Task: estimate the r2SCAN result for HgO2 (Pa-3) (at a pressure of 15 GPa) (remark: doubtful: the gap is so narrow that the bands may be crossed or inverted).
Answer: calculated band gap 0.07 eV

Q: What does HSE06 give for YInCu2O4 (P-6m2) (periodic 2/2 multilayer)?
A: The calculated band gap is 1.79 eV.

Q: What does PBEsol give for NbGaF6 (P312) (-0.8% isotropic strain within the (0001) plane)?
A: The calculated band gap is 3.18 eV.

Q: What does BEEF-vdW give for YNi3Zn2 (P6/mmm)?
A: The calculated band gap is 0.00 eV.

Task: estimate the WC result for Cs2TaOI4Br (I4mm).
Answer: calculated band gap 0.84 eV

Task: estimate the HSE06+D3 result for GeNH6F (R3m).
Answer: calculated band gap 6.48 eV

Task: estimate the AK13 result for Ag2O3 (Fdd2).
Answer: calculated band gap 0.83 eV

Task: estimate the r2SCAN result for BaMg2Se3 (Immm).
Answer: calculated band gap 2.06 eV

Q: What does LDA give for ordered RuGa0.5Al0.5 (P4/mmm)?
A: The calculated band gap is 0.00 eV.

Q: What does N12 give for gamma-TeO2 (shear strain of +4.5% between the [010] and [001] directions)?
A: The calculated band gap is 3.06 eV.
In the lab, unstrained TeO2 (amorphous) shows an optical gap of 3.79 eV (bulk glass).

Task: estimate the PBEsol result for IrIn6 (P4/mmm) (-3% isotropic strain within the (001) plane).
Answer: calculated band gap 0.00 eV

Q: What does PBEsol give for B31 NiSi (-1% axial strain in the [100] direction)?
A: The calculated band gap is 0.00 eV.
As measured, unstrained NiSi (Pnma) has a band gap of 0 eV (a metal, no gap).

Q: What does HSE06 give for TiSnTe (P4/nmm)?
A: The calculated band gap is 0.00 eV.

Q: What does HSE06 give for ordered PbHg0.5Zn0.5S2 (P3m1) (in the unit cell of Cd2HgZnS4)?
A: The calculated band gap is 0.93 eV.

Task: estimate the DD-PBE0 result for Cs2Mg3Zr2S8 (P-1).
Answer: calculated band gap 3.43 eV

Task: estimate the HISS+SOC result for CoIn4 (Pm-3m).
Answer: calculated band gap 0.00 eV

Q: What does HSE06 give for NaLiS (P4_2/mmc)?
A: The calculated band gap is 4.15 eV.

Task: estimate the DSH result for CdS (C2).
Answer: calculated band gap 1.96 eV
Measurements on CdS (phase not stated) find a band gap of 2.4 eV (direct, bulk).

Task: estimate the GW (G0W0 from HSE06) result for NaSe (R3m).
Answer: calculated band gap 2.45 eV

Task: estimate the r2SCAN0+SOC result for GaPO4 (C222_1).
Answer: calculated band gap 7.78 eV
In experiments on GaPO4 (P3121), the band gap is 7.1 eV.

Task: estimate the PBEsol result for A15 Nb3Sn (Pm-3n) (+1.6% uniaxial strain along [001], other dimensions held).
Answer: calculated band gap 0.00 eV
In experiments on unstrained Nb3Sn (A15, Pm-3n), the band gap is 0 eV (a metal, no gap).

Q: What does HSE06 give for ordered Ca2SiSe3.5S0.5 (Pm) (-0.8% isotropic strain within the (100) plane)?
A: The calculated band gap is 3.33 eV.

Q: What does HSE06 give for SnSi9 (Imm2) (remark: doubtful)?
A: The calculated band gap is 0.73 eV.

Q: What does RS-DDH give for Sr2AuAs (Fm-3m) (in the unit cell of Ba2AuAs)?
A: The calculated band gap is 0.78 eV.